Calculated properties

According to DFT (PBE), InAlO<sub>3</sub> (R32) has a calculated maximum bandgap in the neighbourhood of the Fermi energy of 2.704 eV and a calculated HOMO-LUMO energy gap ΔE<sub>HL</sub> of 2.704 eV. According to PBE+D3, a neutral O interstitial (O<sub>i</sub>) in ordered Mg<sub>2</sub>Ge<sub>0.5</sub>Si<sub>0.5</sub>O<sub>4</sub> (P3m1) (28-atom cell) has a calculated maximum bandgap in the neighbourhood of the Fermi energy of 3.053 eV and a calculated HOMO-LUMO energy gap ΔE<sub>HL</sub> of 3.053 eV. At the GFN1-xTB (tight binding) level, Ga-site Zn (ZnGa) in GaB<sub>4</sub>N<sub>3</sub>P<sub>2</sub> (R3m) (1 in 4) shows a calculated maximum bandgap in the neighbourhood of the Fermi energy of 0.821 eV and a calculated HOMO-LUMO energy gap ΔE<sub>HL</sub> of 0.000 eV. At the DFT-LDA level, indium(I) bromide (Cmcm) shows a calculated maximum bandgap in the neighbourhood of the Fermi energy of 0.985 eV and a calculated HOMO-LUMO energy gap ΔE<sub>HL</sub> of 0.985 eV. Measurements on InBr (Cmcm) find a band gap of 2.13 eV (single crystal, 2 K, wavelength-modulated absorption). At the hybrid DFT (HSE06) level, a neutral Hf vacancy in Hf3TiO8 (P-43m) (24-atom cell) (remark: doubtful: the moment doesn't fit the electron count, so bands are partly filled on this k-mesh) shows a calculated maximum bandgap in the neighbourhood of the Fermi energy of 3.146 eV, a calculated HOMO-LUMO energy gap ΔE<sub>HL</sub> of 0.000 eV, a total spin magnetic moment of the cell of 0.993 Bohr magnetons and a largest atomic spin magnetic moment of 0.427 Bohr magnetons. According to DFT (r2SCAN), P-site Si (SiP) in boron subphosphide (R-3m) (1 in 4) has a calculated maximum bandgap in the neighbourhood of the Fermi energy of 2.598 eV and a calculated HOMO-LUMO energy gap ΔE<sub>HL</sub> of 0.000 eV. In the lab, undoped B6P (R-3m) shows a band gap of 3.3 eV (300 K, indirect). At the SCAN level, NaNO2 (Imm2) shows a calculated maximum bandgap in the neighbourhood of the Fermi energy of 2.809 eV and a calculated HOMO-LUMO energy gap ΔE<sub>HL</sub> of 2.809 eV. When it is measured, the optical gap is 3.22 eV (77 K, optical absorption onset). At the PBE0@PBE level, Y-site La (LaY) in YH<sub>3</sub>O<sub>3</sub> (P6<sub>3</sub>) (1 in 4) shows a calculated maximum bandgap in the neighbourhood of the Fermi energy of 6.680 eV and a calculated HOMO-LUMO energy gap ΔE<sub>HL</sub> of 6.680 eV. According to B3LYP, ordered In<sub>0.5</sub>Ga<sub>0.5</sub>N (P3m1) has a calculated maximum bandgap in the neighbourhood of the Fermi energy of 1.827 eV and a calculated HOMO-LUMO energy gap ΔE<sub>HL</sub> of 1.827 eV. Experiment gives In0.5Ga0.5N (alloy, wurtzite, P63mc) a band gap of 1.75 eV (film, 295 K, optical absorption). At the DFT (r2SCAN) level, ordered ScGa<sub>0.5</sub>Al<sub>0.5</sub>O<sub>3</sub> (Cm) shows a calculated maximum bandgap in the neighbourhood of the Fermi energy of 3.437 eV and a calculated HOMO-LUMO energy gap ΔE<sub>HL</sub> of 3.437 eV. According to WC, Al-site Zn (ZnAl) (next to 1 As, 1 P and 2 Sb) in Al<sub>5</sub>GaP<sub>2</sub>As<sub>3</sub>Sb (Cm) (10% Zn) (remark: doubtful) has a calculated maximum bandgap in the neighbourhood of the Fermi energy of 0.556 eV. At the HSE03 level, a neutral Ga vacancy defect (VGa) (site 1 of 3) in ordered In<sub>0.2</sub>Ga<sub>0.6</sub>Al<sub>0.2</sub>P (R3m) (40-atom cell) (remark: doubtful: the moment doesn't fit the electron count, so bands are partly filled on this k-mesh) shows a calculated maximum bandgap in the neighbourhood of the Fermi energy of 0.987 eV, a calculated HOMO-LUMO energy gap ΔE<sub>HL</sub> of 0.000 eV, a total spin magnetic moment of the cell of 2 Bohr magnetons and a largest atomic spin magnetic moment of 0.342 Bohr magnetons.